Computed values

We ran HSE06 hybrid DFT on TiRu2 [P-6m2, hexagonal] and found that its density of states within about 0.2 eV of the Fermi level is 0.714 states/eV per atom. We ran HSE06 hybrid DFT on MnFe2ZnN [P4/mmm, tetragonal] (-1% biaxial strain in the (110) plane) and found that its density of states within about 0.2 eV of the Fermi level is 0.234 states/eV per atom, its spin polarisation near the Fermi level is -54.92 %, its largest spin moment on one atom is 3.459 μB, its energy relative to the unstrained cell is 1.213 meV/atom and its mean in-plane stress, positive in tension is -1.926 GPa. When BaPd2Sn2 [C2/m, monoclinic] (+0.8% uniaxial strain along [100]) is calculated with optB88-vdW, the density of states within about 0.2 eV of the Fermi level is 0.544 states/eV per atom. We ran vdW-DF2 on fcc iridium [Fm-3m, cubic] (+1.6% biaxial strain in the (111) plane) and found that its density of states within about 0.2 eV of the Fermi level is 1.214 states/eV per atom, its mean Fermi velocity is 6.350 10⁵ m/s, its Drude plasma energy (mean over directions) is 9.388 eV, its Drude plasma energy (in the basal plane) is 9.402 eV, its Drude plasma energy (along c) is 9.358 eV and its resistivity times mean free path, ρλ (mean over directions) is 3.970 10⁻¹⁶ Ω m². Measurements on Ir (Fm-3m) find a product of resistivity and mean free path of 3.8 10⁻¹⁶ Ω m² (film, 295 K, by Fuchs' model, Fuchs-Sondheimer fit of resistivity against thickness). When platinum digermanide (PtGe2) [Pnnm, orthorhombic] (+2.4% uniaxial strain along [001]) is calculated with DFT (PBEsol), the density of states within about 0.2 eV of the Fermi level is 0.389 states/eV per atom, the energy relative to the unstrained cell is 3.095 meV/atom and the uniaxial stress, positive in tension is 1.916 GPa. We ran r2SCAN+D3(BJ)-ATM+SOC on HfW2VC4 [I4/mmm, tetragonal] and found that its density of states within about 0.2 eV of the Fermi level is 0.482 states/eV per atom. We ran HSE06 hybrid DFT on CaCu [Cmcm] (on the lattice of CaAu) and found that its density of states within about 0.2 eV of the Fermi level is 0.419 states/eV per atom and its mean Fermi velocity is 6.875 10⁵ m/s. We ran r2SCAN meta-GGA on InFeNAs [R3m, rhombohedral] (remark: doubtful) and found that its density of states within about 0.2 eV of the Fermi level is 0.422 states/eV per atom, its spin polarisation near the Fermi level is -5.28 % and its largest spin moment on one atom is 2.596 μB. We ran r2SCAN+D3(BJ) on Sn2GeSi [Fmm2, orthorhombic] (-1.5% biaxial strain in the (100) plane) and found that its density of states within about 0.2 eV of the Fermi level is 0.077 states/eV per atom. When RuIr5 [Cmmm, orthorhombic] (+3% biaxial strain in the (001) plane) is calculated with MS1, the density of states within about 0.2 eV of the Fermi level is 0.899 states/eV per atom. When La2ScSi2 [Immm, orthorhombic] is calculated with DFT (PBEsol), the density of states within about 0.2 eV of the Fermi level is 0.986 states/eV per atom, the shear modulus (Hill average) is 40.28 GPa, the Young's modulus (Hill average) is 101.1 GPa, the Drude plasma energy (mean over directions) is 2.663 eV, the resistivity times mean free path, ρλ (mean over directions) is 21.17 10⁻¹⁶ Ω m² and the Poisson's ratio (Hill average) is 0.255. When HfZrMo2Ge2 [I4mm] is calculated with HSE06 hybrid DFT, the density of states within about 0.2 eV of the Fermi level is 0.424 states/eV per atom, the elastic constant C11 is 169.2 GPa, the elastic constant C12 is 174.4 GPa, the elastic constant C13 is 140.7 GPa, the elastic constant C33 is 322.7 GPa and the elastic constant C44 is 80.26 GPa. We ran DFT-LDA on Sc2Au3In2 [R-3m, rhombohedral] and found that its density of states within about 0.2 eV of the Fermi level is 0.553 states/eV per atom. We ran DFT (PBEsol) on FeGa2Si [P6_3/mmc, hexagonal] and found that its density of states within about 0.2 eV of the Fermi level is 0.404 states/eV per atom. We ran WC on Ta2P3 [P-6m2, hexagonal] (on the lattice of Mo2P3) and found that its density of states within about 0.2 eV of the Fermi level is 0.603 states/eV per atom. We ran HSE06 hybrid DFT on LaAgN [P4/nmm] and found that its density of states within about 0.2 eV of the Fermi level is 0.154 states/eV per atom, its shear modulus (Hill average) is 51.75 GPa, its Young's modulus (Hill average) is 130.0 GPa, its elastic constant C11 is 173.9 GPa, its elastic constant C12 is 69.91 GPa and its elastic constant C13 is 45.94 GPa.